{"formula": "C5H6AgNO3", "sg": "P21/c", "xc": "r2SCAN+rVV10", "mean atomic volume [Å³/atom]": 9.1}
{"formula": "C7H6N2O8", "sg": "C2", "xc": "r2SCAN+rVV10", "mean atomic volume [Å³/atom]": 9.4, "experiment": "volume 10.34 Å³/atom (293 K, diffraction)"}
{"formula": "La4InSi3", "sg": "Pmm2", "xc": "r²SCAN", "mean atomic volume [Å³/atom]": 27.7}
{"formula": "Pt5Ge", "sg": "C2/m", "xc": "r²SCAN", "mean atomic volume [Å³/atom]": 15.4}
{"formula": "ZrVFe", "sg": "Amm2", "xc": "r²SCAN", "mean atomic volume [Å³/atom]": 15.7}
{"formula": "KAm2NbO6", "sg": "C2/m", "xc": "r²SCAN", "mean atomic volume [Å³/atom]": 14.9}
{"formula": "TlCoPaS3", "sg": "Cmcm", "xc": "r²SCAN", "mean atomic volume [Å³/atom]": 23.4}
{"formula": "ErP5O14", "sg": "C2/c", "xc": "r²SCAN", "mean atomic volume [Å³/atom]": 12.7}
{"formula": "Mg5RhAu2", "sg": "Pbam", "xc": "r²SCAN", "mean atomic volume [Å³/atom]": 17.4}
{"formula": "CaBiTeO6", "sg": "P-31c", "xc": "r²SCAN", "mean atomic volume [Å³/atom]": 14.3}
{"formula": "TiIrAl3", "sg": "Pm-3m", "xc": "r²SCAN", "mean atomic volume [Å³/atom]": 15.4}
{"formula": "Mn2PdI6", "sg": "P-31m", "xc": "r2SCAN+U+rVV10", "mean atomic volume [Å³/atom]": 32.9}
{"formula": "CsMgZn3As2P", "sg": "Pmm2", "xc": "r²SCAN", "mean atomic volume [Å³/atom]": 23.4}
{"formula": "TaCo4B2", "sg": "Cmmm", "xc": "r²SCAN", "mean atomic volume [Å³/atom]": 9.9}
{"formula": "RbKMnBr4", "sg": "P21/m", "xc": "r2SCAN+U+rVV10", "mean atomic volume [Å³/atom]": 34.5}
{"formula": "NaCuGaF6", "sg": "P-31c", "xc": "r²SCAN", "mean atomic volume [Å³/atom]": 12.5}